1. monoclinic ordered Hf₀.₅Ti₀.₅O₃ in Pm: rVV10 V/N 11.1 Å3/atom
2. In4GeSb2Se in I-42m: MS1 V/N 32.5 Å3/atom
3. orthorhombic BeCd₃Se₂Te₂ in Cmm2: DFT-r2SCAN formation enthalpy -0.62 eV atom⁻¹
4. Ba2Ru2RhAuB4 in C222: PET-OMat-S (machine-learned potential) lowest optical phonon frequency at Γ (imaginary shown as negative) 62.35 cm-1
5. Ga3AlPAs3 in R3m, on the lattice of In3AlPAs3: DFT-r2SCAN lowest optical phonon frequency at Γ (imaginary shown as negative) 54.21 cm-1
6. tetragonal RuAuSn₄ in P4/mmm: GAM V/N 24.4 Å3/atom
7. tetragonal Rb₂TeO₂F₄ in I4/m: SevenNet-0 (machine-learned potential) formation enthalpy -2.07 eV atom⁻¹
8. elpasolite Cs₂LiYCl₆: PET-OMat-S (machine-learned potential) V/N 29.9 Å3/atom [lab value: volume = 28.82 Å³/atom (diffraction)]
9. Ba2Al7Ge in P-4m2: DFT-PBEsol bulk modulus B0 56 GPa
10. tetragonal CsKMgSe₂ in I-4m2: DFT-PBEsol reciprocal of the direction-averaged inverse hole effective mass 1.659 m_0, modulus of rigidity (Hill average) 4.96 GPa, E_Hill 13.45 GPa, C11 28.87 GPa, C12 17.75 GPa
11. CoAg3C6N6 in P-31m: DFT-r2SCAN (remark: doubtful: two programs disagree under PBEsol) lattice parameter a 6.658 Å, unit cell dimension c 7.410 Å [lab value: a = 7.031, c = 7.117 Å (300 K, neutron powder diffraction)]
12. rhombohedral MgVI₄ in R-3m: optB88-vdW+U net spin moment 0.50 μB/atom
13. cubic ScNbCo₄ in F-43m: DFT-r2SCAN lattice parameter a 6.717 Å, crystallographic density Dx 8.187 g/cm³, mean nearest-neighbor separation 2.503 Å
14. stannite Cu₂CdGeTe₄: DFT-r2SCAN crystallographic density Dx 5.955 g/cm³, mean nearest-neighbor separation 2.614 Å, lattice parameter a 6.183 Å, unit cell dimension c 12.00 Å, average distance from the Ge site to its 4 nearest neighbors 2.641 Å [lab value: density = 6.05 g/cm³ (tetragonal), a = 6.14 Å (tetragonal, XRD)]
15. MgZn2Hg2Te5 in Imm2: MACE-MPA-0 (machine-learned potential) bulk modulus B0 38 GPa
16. NaAlI4 in I-4: DFT-PBEsol effective mass of electrons 0.40 m_0
17. ScBiSe3 in P21/m: PET-OMAD-S (machine-learned potential) V/N 26.7 Å3/atom
18. monoclinic ordered Zn₁.₅Cd₀.₅OS in C2, +1% biaxial strain in the (001) plane: DFT-PBEsol (remark: doubtful) static k value 11.3
19. ScAl2B6 in P6/mmm: DFT-HSE06 (remark: without LO-TO splitting) top zone-centre optical mode 988 cm-1
20. tetragonal La₃Ga₂ in I4/mmm, +3% biaxial strain in the (001) plane, other dimensions held: HSEsol (remark: without LO-TO splitting) top zone-centre optical mode 114 cm-1
21. monoclinic Mg₂ZrS₃O in Cm: DFT (LDA) (remark: doubtful: the cell and its end members may not have kept one structure) ΔE_mix vs. C2/m Mg₂ZrO₄ and C2/m Mg₂ZrS₄ 69.99 meV atom⁻¹
22. 4H-SnS2 in P63mc: HSE06+D3(BJ) calculated bandgap 2.17 eV [lab value: band gap = 2.22 eV (4-layer polytype, optical absorption)]
23. tetragonal Ga₂SbS₄ in I4/m, +0.8% biaxial strain in the (001) plane: optB86b-vdW (remark: doubtful: a missing or small moment may come from starting with too little spin, or none) electronic density of states near the Fermi level (within about 0.2 eV) 0.663 states/eV per atom
24. orthorhombic LaYIn₂O₆ in Pmn2₁: vdW-DF3-opt2 V/N 13.6 Å3/atom
25. orthorhombic ScNiCu in Imma: DFT-PBEsol formation enthalpy -0.39 eV atom⁻¹
26. monoclinic InAlSe₂Te in Cm, +1.6% biaxial strain in the (001) plane: DFT (LDA) electronic density of states near the Fermi level (within about 0.2 eV) 0.085 states/eV per atom
27. trigonal Zn₃S₂Se in P3m1, -1.5% biaxial strain in the (0001) plane: Stillinger-Weber (force field) V/N 20.5 Å3/atom
28. trigonal ordered Ba₀.₅Sr₀.₅CaOTe in P3m1: DFT-HSE06 calculated bandgap 2.74 eV
29. K3AlP2 in Ibam: PET-OMAD-S (machine-learned potential) bulk modulus B0 21 GPa
30. cubic RuPt₇ in Fm-3m: DFT-HSE06 electronic density of states near the Fermi level (within about 0.2 eV) 1.315 states/eV per atom
31. TaNiSi in F-43m, at 15 GPa: AM05 electronic density of states near the Fermi level (within about 0.2 eV) 0.692 states/eV per atom, Fermi velocity averaged over the Fermi surface 4.055 10⁵ m/s
32. trigonal ordered GaSe₀.₅S₀.₅ in P3m1: DFT (LDA) V/N 21.9 Å3/atom